First-principles data

compound; symmetry; case; lab value; functional; remark; result
ordered TaAs₀.₅P₀.₅; Imm2; neutral antisite As on the Ta sublattice (next to 2 As and 4 P), 36-site supercell, all Δμ = 0 relative to the elemental phases; -; r²SCAN+SOC; doubtful: it includes the strain energy of another functional's geometry; defect formation energy 4.10 eV
CdSeTeZn; R3m; (112̄0) facet, 4.3-Å-thick slab; -; WC; -; electron affinity 3.52 eV
Al4SbAs3; P-43m; -; -; PET-MAD-S 1.6 (machine-learned potential); -; energy of formation -0.50 eV per atom
ordered Sn₀.₂₅Ge₀.₇₅; R3m; (112̄0) facet, 6.4 Å thick hydrogen-passivated film; -; DFT-LDA; -; theoretical smallest direct gap 1.409 eV
orthorhombic dimolybdenum carbide; -; (001) facet, 5.2-Å-thick slab; -; PET-OMat-S (machine-learned potential); -; surface energy 2.72 J/m²
BrPTi; P3m1; two-dimensional crystal, number of layers: 2; -; HSE; doubtful; electron affinity 3.81 eV
SrSi2; P4132; (001) surface, 4.9 Å film; -; r²SCAN+D3(BJ); -; work function 3.33 eV
AlInNSb; R3m; O incorporated on the N sublattice, sublattice concentration 1/7; -; MACE-MPA-0 (machine-learned potential); -; substitution energy -2.92 eV
CoCu; P6̄m2; (112̄0) facet, 4.9-Å-thick slab; -; WC; -; work function 4.34 eV
CGeSi₂; R3m; (112̄0) facet, 6.7-Å-thick slab; -; GGA-PBEsol; doubtful: the cells may differ in a second way, such as a distortion that only some of them made, so their differences needn't come from the stated change; density of states at the Fermi level 0.321 states/eV per atom
rubidium hexafluorobismuthate; R3̄; with +2% equibiaxial strain applied parallel to (0001); unstrained RbBiF6 (R-3): a = 7.71, c = 7.89 Å (powder); GGA-PBE; -; "lattice constant a 8.174 Å; lattice constant c 8.121 Å"
CuPt-ordered GaP₀.₅As₀.₅; R3m; (112̄0) facet, 9.8-Å-thick slab; GaP0.5As0.5 (alloy, F-43m): smallest direct gap 2.04 eV (polycrystal, 1e+17 carriers per cm³, 300 K, electroreflectance); GGA-PBEsol; -; theoretical smallest direct gap 1.078 eV
beta-molybdenum diboride; -; neutral O at an interstitial site, supercell of 24 atoms; -; GGA-PBEsol; -; density of states within about 0.4 eV of the Fermi level 0.227 states/eV per atom
ordered CdS₀.₅Se₀.₅; R3m; neutral antisite S on the Se sublattice, supercell of 28 atoms; -; GGA-PBEsol; -; "mean outward shift of the defect site's first shell of neighbours -0.087 Å; largest shift of a host atom 0.091 Å"
zirconium disulfide; -; neutral Zr-site vacancy in a sheet, 36-atom simulation cell, Zr-rich chemical potentials; -; GGA-PBEsol; doubtful: it includes the strain energy of another functional's geometry; defect formation energy 7.24 eV
ordered In₀.₄Ga₀.₆As; C2; (100) facet, 18.5-Å-thick slab; In0.4Ga0.6As (alloy, F-43m): band gap 0.9 eV (polycrystal, direct, n-type, extrapolated to 0 K, optical absorption); GGA-PBEsol; -; theoretical band gap 0.86 eV
ZrPI; P3m1; sheet, 1 layer; -; PET-OMat-S+D3(BJ) (machine-learned potential); -; cleavage energy 0.45 J/m²
Ge₂O₈SiSn; Pm; -; -; r²SCAN; -; hole mass (harmonic mean over directions) 1.365 m_e
ordered TiGe₀.₂₅Si₁.₇₅; C2; Hf incorporated on the Ti sublattice (next to 10 Si), dopant: Hf, 8.33%; -; r²SCAN; -; "lattice constant a 4.839 Å; lattice constant b 8.315 Å; lattice constant c 8.586 Å; mean distance from the doped site to its 10 nearest neighbours 2.741 Å; change in volume per atom 1.309 %"
baddeleyite-type titanium dioxide; -; (001) facet, 7.5-Å-thick slab; TiO2 (rutile, P42/mnm): mean surface energy 2.2 J/m² (calorimetry); PET-MAD-S 1.6 (machine-learned potential); -; surface energy 0.83 J/m²
CNZr₂; P4/mmm; (110) facet, 4.6-Å-thick slab; -; GGA-PBEsol; -; surface energy 1.81 J/m²
ordered Si₀.₅Ge₀.₅O₂; C222₁; -; -; GGA-PBEsol; -; "highest zone-centre vibration of the computed cell 1094 cm⁻¹; energy of mixing from SiO2 and GeO2 in the P41212 structure 13.58 meV/atom"
CdPbTe₂; R3̄m; Fe incorporated on the Pb sublattice, sublattice concentration 1/7; -; DFT-LDA; -; substitution energy 2.06 eV
Al₃NiPt; P3m1; (112̄0) facet, 6.2-Å-thick slab; -; DFT-LDA; doubtful: it includes the strain energy of another functional's geometry; surface energy 1.77 J/m²